Computed values

According to HSE06, a Ga substitutional on Al (site 3 of 4) in In3Al4AsSb6 (Cm, #8) (substitution level 1/12) has a calculated largest gap near E_F of 0.412 eV and a calculated gap between the highest occupied and lowest unoccupied levels of 0.412 eV. According to DSH, a neutral As vacancy in BaTiAs2O8 (C2/m) (36-atom cell) has a calculated largest gap near E_F of 5.277 eV, a calculated gap between the highest occupied and lowest unoccupied levels of 5.277 eV, a net spin magnetisation per cell of 1 Bohr magnetons and a highest spin magnetic moment among all atomic sites of 0.354 Bohr magnetons. At the GW (G₀W₀@HSE06) level, a Na substitutional on Li in LiNbO2 (lithium niobite) (P6_3/mmc, #194) (doped with 12.5% sodium) shows a calculated largest gap near E_F of 2.652 eV and a calculated gap between the highest occupied and lowest unoccupied levels of 2.652 eV. According to SOGGA11-X, a neutral missing O atom in Cs2OsO2F4 (C2/m, #12) (cell size N_atoms = 36) (remark: doubtful) has a calculated largest gap near E_F of 3.750 eV. According to DD-r²SCANH, a Bi substitutional on Y in CaY2O4 (Cmcm, #63) (substitution level 1/8) has a calculated largest gap near E_F of 4.762 eV and a calculated gap between the highest occupied and lowest unoccupied levels of 4.762 eV. According to PBE0, Sn substituting for As in Ca2AsI (P3m1) (11.1% Sn) (remark: doubtful) has a calculated largest gap near E_F of 1.591 eV. According to evGW0@PBEsol, a S substitutional on O (6-fold site) in Ca6SnO8 (Fm-3m, #225) (substitution level 1/16) has a calculated largest gap near E_F of 4.804 eV and a calculated gap between the highest occupied and lowest unoccupied levels of 4.804 eV. In the lab, TlAsTe2 (amorphous) shows an optical gap of 0.62 eV (300 K). At the r²SCAN level, TlAsTe2 (R3m, #160) shows a calculated largest gap near E_F of 0.544 eV and a calculated gap between the highest occupied and lowest unoccupied levels of 0.544 eV. At the r²SCAN level, an Al substitutional on Sn in SrSnF6 (R-3, #148) (substitution level 1/4) (remark: doubtful: the run may have ended in a false, metastable or unconverged electronic or spin state) shows a calculated largest gap near E_F of 6.049 eV and a calculated gap between the highest occupied and lowest unoccupied levels of 0.152 eV. According to HSE06, a Hg substitutional on B in BaB2VO6 (R-3, #148) (substitution level 1/8) (remark: doubtful) has a calculated largest gap near E_F of 1.972 eV. According to HSE06, Se substituting for As (site 4 of 7) in In8PAs7 (Cm) (1 in 21) has a calculated largest gap near E_F of 0.263 eV and a calculated gap between the highest occupied and lowest unoccupied levels of 0.000 eV. At the HSE06 level, In7AlP4As4 (Pm) shows a calculated largest gap near E_F of 1.036 eV and a calculated gap between the highest occupied and lowest unoccupied levels of 1.036 eV. As measured, undoped CdSiP2 (I-42d) has a band gap of 2.2 eV. At the HSE06 level, a vanadium substitutional on Cd in CdSiP2 (cadmium silicon diphosphide) (I-42d, #122) (substitution level 1/10) (remark: doubtful) shows a calculated largest gap near E_F of 1.325 eV. According to PBEsol, a Ni substitutional on Nb in cubic double perovskite strontium aluminum niobate (substitution level 1/4) has a calculated largest gap near E_F of 1.666 eV and a calculated gap between the highest occupied and lowest unoccupied levels of 0.000 eV. In the lab, undoped Ga2SeTe2 (defect zincblende, vacancies without long-range order, F-43m) shows a band gap of 1.27 eV (optical transmission and reflectance). At the TM level, a Cl substitutional on Se in Ga2SeTe2 (Cc, #9) (substitution level 1/6) shows a calculated largest gap near E_F of 0.689 eV and a calculated gap between the highest occupied and lowest unoccupied levels of 0.000 eV. According to AK13, a neutral Ga-on-In antisite defect (site 2 of 2) in ordered In0.375Ga0.375Al0.25P (P-4, #81) (cell size N_atoms = 32) has a calculated largest gap near E_F of 2.402 eV and a calculated gap between the highest occupied and lowest unoccupied levels of 2.402 eV.